Computed values

* CsCdInTe3 (C2/c): rev-vdW-DF2 average volume per atom 40.6 Å³ per atom [expt.: volume = 39.58 Å³/atom (293 K, diffraction)]
* orthorhombic cobalt monophosphide: revPBE enthalpy of formation -0.54 eV per atom [expt.: formation enthalpy = -30 kcal/mol (orthorhombic, 298 K)]